Calculated properties

Calculations on chalcopyrite MgP2Si (I-42d) with GAM yield a volume of 20.7 Å³ per atom. When it is measured, the volume is 20.65 Å³/atom (diffraction). With DFT-PBEsol, we obtain for Au2MgY (Fm-3m) a volume of 20.0 Å³ per atom. With DFT-HSE06, we obtain for PbSi3CGe3 (R3m) a volume of 20.5 Å³ per atom. With HSE06+D3(BJ), we obtain for Se3Ti (P21/m) a volume of 20.0 Å³ per atom. Calculations on Ge5La (Immm) (+1.5% biaxial strain in the (100) plane) with DFT-r2SCAN yield a volume of 21.6 Å³ per atom. With DFT-PBEsol, we obtain for RhTeY (F-43m) (-2.4% biaxial strain in the (111) plane) a volume of 21.8 Å³ per atom. With r2SCAN+D3(BJ), we obtain for Cl6Rb2Zr (R-3) (+2.4% biaxial strain in the (11-20) plane) a volume of 29.5 Å³ per atom. Experimentally, unstrained Cl6Rb2Zr (Fm-3m) has a volume of 29.29 Å³/atom (diffraction). With DFT-PBEsol, we obtain for BaCu6Ga3Sr2 (C2/m) a volume of 20.8 Å³ per atom. With DFT-r2SCAN, we obtain for Cd3HgS3Se (R3m) a volume of 26.4 Å³ per atom. With DFT-r2SCAN, we obtain for Sc3Ru2Ga (P4/mmm) a volume of 17.1 Å³ per atom. With PET-MAD-S 1.6 (machine-learned potential), we obtain for Ba3Ca4Sn4Sr (Pm) a volume of 37.3 Å³ per atom. Calculations on Sn2BiSbS5 (R3m) with vdW-DF-cx yield a volume of 24.8 Å³ per atom.